BaAg2VS4(010) surface (I222, no. 23), 7.0 Å film
functional: EV93
ionization energy: 4.27 eV

SrLaCuTe3(010) surface (P2_1/m, no. 11), 8.7 Å film
functional: HSE06
ionization energy: 5.18 eV

SrGeOSe2 (P2_12_12_1, no. 19), La_{Sr}, 1 in 8
functional: r2SCAN
net spin moment of the cell: 1 μB
largest spin moment on one atom: 0.209 μB

Sc2Mn2CoAl (C2/m, no. 12)
functional: AM05
calculated band gap: 0.00 eV

Zr2Ti2MoC4 (Cm, no. 8)
functional: r2SCAN
energy of formation: -0.79 eV/atom

InGa2Sn(101) surface (P4/nmm, no. 129), 12.3 Å film
functional: PBEsol
surface energy: 0.46 J/m2

Mg7In2(11-20) surface (P-31m, no. 162), 8.3 Å film
functional: HSE06
remark: doubtful: it includes the strain energy of another functional's geometry
surface energy: 0.64 J/m2

IrB3(11-20) surface (P6_3/mmc, no. 194), 5.8 Å film
functional: HSE06
work function: 5.57 eV

Ta3W2Mo3 (Immm), (010) surface, 11.2 Å film
functional: LDA
calculated band gap: 0.00 eV

V7Pt (Im-3m), Ni substituting for Pt, 1 in 4
functional: PET-OMat-S (machine-learned potential)
substitution energy: 1.33 eV

Mo3Pb (Pm-3n, no. 223)
functional: r2SCAN
volume: 17.1 Å³/atom

TiMo3N4 (P6_3/mmc, no. 194), O_{N} (next to 6 Mo), 1 in 16
functional: HSE12s
density of states within about 0.4 eV of the Fermi level: 0.407 states/eV per atom

ScHfPd6 (P6_3/mmc, no. 194), neutral v_{Pd} (site 1 of 2), 32-atom cell
functional: r2SCAN+SOC
density of states within about 0.4 eV of the Fermi level: 0.365 states/eV per atom

Mg3Sc5MnSi6 (C2/m, no. 12), far pair
functional: PBEsol+DMFT
largest lasting moment of a d shell in the paramagnet: 3.418 μB
largest instantaneous moment of a d shell: 3.588 μB

ZrOTe (P4/nmm, no. 129), Se_{Te}, 1 in 8
functional: PET-OMat-S (machine-learned potential)
remark: doubtful: it includes the strain energy of another functional's geometry
substitution energy: -0.73 eV

Y2CoZn (Fm-3m, no. 225), Cu_{Co}, 1 in 8
functional: LDA
remark: doubtful: it includes the strain energy of another functional's geometry
substitution energy: -0.48 eV

BeAg2SnTe4(100) surface (I-42m, no. 121), 9.1 Å film
functional: SOGGA
remark: doubtful: it includes the strain energy of another functional's geometry
surface energy: 0.50 J/m2

orthorhombic perovskite YInO3, Ga_{In}, 1 in 8
functional: LDA
remark: doubtful: it includes the strain energy of another functional's geometry
substitution energy: -0.89 eV

SrBi2O4 (C2/m), Zr substituting for Bi (site 2 of 2), 1 in 8
functional: DD-r2SCANH
calculated gap between filled and empty levels: 2.149 eV
net spin moment of the cell: 1 μB

CaCu3Si2Ge2O12 (C2/m, no. 12)
functional: r2SCAN+rVV10
remark: doubtful
mean electron mass: 7.65 m_e

HgGa4Sb4Se (Cm, no. 8), S_{Sb} (site 4 of 4), 1 in 12
functional: HSE06
calculated gap between filled and empty levels: 0.000 eV

MnPd14Au (P4/mmm, no. 123), neutral v_{Pd} (site 2 of 5), 32-atom cell, from the pure elements
functional: HSE06
remark: doubtful: it includes the strain energy of another functional's geometry
defect formation energy: 1.04 eV

Cu2AlBSe4 (I-4, no. 82)
functional: GAM
calculated widest gap near the Fermi level: 1.333 eV
calculated gap between filled and empty levels: 1.333 eV

Ca2IrPdZn(100) surface (Imm2, no. 44), 6.2 Å film
functional: r2SCAN
remark: doubtful
density of states within about 0.2 eV of the Fermi level: 0.607 states/eV per atom

BaMg4In8 (C2/m, no. 12), neutral In_{i}, 26-atom cell
functional: PBEsol
remark: doubtful
density of states within about 0.4 eV of the Fermi level: 0.395 states/eV per atom

Mo2CoNi (P4/mmm), neutral Co-on-Ni antisite, 32-atom cell
functional: PBEsol
density of states within about 0.4 eV of the Fermi level: 0.912 states/eV per atom
net spin moment of the cell: 0.000 μB
largest spin moment on one atom: 0.000 μB

WAlO4 (C2/m, no. 12)
functional: HSE06
lattice constant a: 9.097 Å
lattice constant b: 5.707 Å
lattice constant c: 4.552 Å
experimental value: a = 9.069, b = 5.705, c = 4.541 Å (X-ray diffraction, on the paper's own axes)

CsCuZrSe3 (Cmcm, no. 63), Br_{Se} (6-fold site), 1 in 18
functional: LDA
remark: doubtful: it includes the strain energy of another functional's geometry
substitution energy: -0.34 eV

InGa2Al3P6 (P-4m2), neutral P-on-Al antisite (site 2 of 2), 24-atom cell
functional: HSE06
calculated widest gap near the Fermi level: 0.673 eV
calculated gap between filled and empty levels: 0.000 eV

ordered MnCoSi0.5Ge0.5(11-20) surface (P-6m2, no. 187), 4.0 Å film
functional: HSE06
calculated band gap: 0.00 eV

Zr5FePt2 (Pbam, no. 55)
functional: PET-OMat-S (machine-learned potential)
shear modulus (Hill average): 23.98 GPa
Young's modulus (Hill average): 67.55 GPa
Poisson's ratio (Hill average): 0.408
longitudinal speed of sound in a polycrystal: 4.046 km/s
transverse speed of sound in a polycrystal: 1.593 km/s
elastic Debye temperature: 198.6 K

ordered Sr0.75Ca0.25PdAg (Pmm2, no. 25)
functional: HSE12
volume: 21.9 Å³/atom